[GGA-PBEsol] PuBi in Fm-3m (remark: not the ground state): V/N = 31.3 Å³/atom
[BEEF-vdW] Zr3CN in Imm2: V/N = 15.3 Å³/atom
[GGA-PBEsol] In3Pt2PdU3 in P-6: V/N = 20.9 Å³/atom
[GGA-PBEsol] Ni3Fe4 in R3m: V/N = 10.9 Å³/atom
[GGA-PBEsol] CdZnN12 in P1: V/N = 15.1 Å³/atom
[SG4] VGa2PO8 in P-4: V/N = 17.3 Å³/atom
[GGA-PBEsol] Ti3Al in P63/mmc: V/N = 16.1 Å³/atom; vs experiment: volume 16.72 Å³/atom (300 K, diffraction)
[EAM (force field)] Cu3NiCo3 in I4mm: V/N = 11.4 Å³/atom
[PET-OMat-S (machine-learned potential)] CoNb5 in P4/mmm: V/N = 17.1 Å³/atom
[r2SCAN meta-GGA] InY3Bi4O12 in P1: V/N = 15.1 Å³/atom
[r2SCAN meta-GGA] TaCaNO2 in I4/mcm: V/N = 12.1 Å³/atom
[r2SCAN meta-GGA] Au3Sb2 in Ibam: V/N = 22.5 Å³/atom
[GGA-PBEsol] Ta6C5 in C2/m: V/N = 11.8 Å³/atom
[PET-OMAD-S (machine-learned potential)] BiKSeTe in R3m: V/N = 32.9 Å³/atom
[r2SCAN meta-GGA] Ni5Sc4La in P4/mmm: V/N = 16.7 Å³/atom
[SevenNet-0 (machine-learned potential)] Cd3MgB8 in P6/mmm: V/N = 10.7 Å³/atom